First-principles data

tetragonal Hf₂NbGe₂ (P4/mbm, tetragonal) by AM05 => near-Fermi-level density of states (DOS, window half-width ≈ 0.2 eV) 0.461 states/eV per atom
monoclinic Ba₂CaMgCd₂P₂As₂ (Cm, monoclinic) by HSE => lattice parameter along the a axis 17.66 Å, b 4.331 Å, unit-cell parameter c 6.873 Å, theoretical density 4.901 g/cm^3, average nearest-neighbor distance ⟨dNN⟩ 2.799 Å, conventional unit cell angle β 90.73 degrees
WMo₂S₆, atomically thin sheet by rev-vdW-DF2 => electron effective mass 0.39 m0
tetragonal Co₃Pd₅ (P4/mmm, tetragonal), -3% biaxial strain in the (001) plane by GGA-PBEsol => net spin moment 0.90 μ_B/atom
NaRhS2 (R-3m) by RPA@r²SCAN (remark: doubtful: it includes the strain energy of another functional's geometry) => heat of formation -0.96 eV/atom
Al4NAs3 (Pmm2) by GGA-PBEsol => heat of formation -0.51 eV/atom
orthorhombic SrCuO₂ by HISS => largest single-site spin moment (m_max) 0.767 Bohr magnetons
monoclinic CaPb₃Ge₂O₈ (C2, monoclinic), +0.5% uniaxial strain along [010] by GGA-PBEsol => strain-induced change in total energy 0.122 meV/atom, uniaxial tensile stress (negative in compression) 0.515 GPa
TaNi3 (P63/mmc) by r²SCAN => volume per atom 12.0 A^3/atom [expt.: TaNi3 (Pmmn): volume 12.34 Å³/atom (diffraction)]
rhombohedral TaNb₂WC₄ (R3̄m, rhombohedral), R-3m order with 20% unlike pairs by MACE-MPA-0 (machine-learned potential) => heat of formation -0.38 eV/atom
rhombohedral GeHfO₃ (R3m, rhombohedral) by vdW-DF-cx => heat of formation -2.65 eV/atom
PtS (P42/mmc), -0.75% biaxial strain in the (001) plane by GFN1-xTB (tight binding) (remark: doubtful: it relaxed to a cell whose proportions differ from the given one's by over 8%) => strain-induced change in total energy 0.564 meV/atom, half-trace of the in-plane stress tensor (compression negative) -0.649 GPa
cubic TiMn₄In (F4̄3m, cubic) by r²SCAN+rVV10 (remark: doubtful) => heat of formation -0.01 eV/atom
Cu2MnHfS4 (I-42m) by LMBJ => largest single-site spin moment (m_max) 4.226 Bohr magnetons
rhombohedral Fe₆C₃N₂ (R3̄m, rhombohedral) by r²SCAN+rVV10 => volume per atom 9.0 A^3/atom
trigonal calcium astatide (P3̄m1, trigonal) by PET-MAD-S 1.6+D3(BJ) (machine-learned potential) => compression modulus 14 GPa